DFT results

At the r²SCAN level, intermetallic V2WCr (Immm) shows a V/N of 13 Å^3/atom.
According to r²SCAN, K4In2Si8O21 (P2_1/c) has a V/N of 15 Å^3/atom. In the lab, it shows a volume of 14.46 Å³/atom (296 K, diffraction).